First-principles data

intermetallic NaCu2Al3 (P6/mmm)
functional: DFT (r2SCAN)
E_form: -0.07 eV atom⁻¹

MgS2O7 (P212121)
functional: hybrid DFT (HSE06)
calculated minimum vertical gap between the valence and conduction bands: 7.69 eV

CaYAlO4 (I4mm)
functional: DFT (r2SCAN)
volume per atom: 11.2 Å³ per atom

intermetallic Cu7Ag (Fm-3m), compare: elements
functional: DFT-PBEsol
Eg (PBEsol): 0.00 eV

27R-carborundum (R3m)
functional: DFT (r2SCAN)
theoretical density: 3.22 g/cm3
decomposition energy ΔEd (compound minus competing phases): -299 meV per atom
energy of cohesion: 6.44 eV atom⁻¹
observed: density = 3.21 g/cm³ (27R); SiC (phase not stated): cohesive energy = 295 kcal/mol, or 6.4 eV per atom (four-coordinate structure)

calcite-type FeBO3 (R-3c)
functional: r2SCAN+U+rVV10
volume per atom: 8.9 Å³ per atom
observed: volume = 8.95 Å³/atom (diffraction)

chalcopyrite BeSnAs2 (I-42d)
functional: optB86b-vdW
volume per atom: 22.3 Å³ per atom

BaAu2Bi4 (P42/mnm), (110) surface
functional: r2SCAN+rVV10
surface formation energy: 0.49 J/m²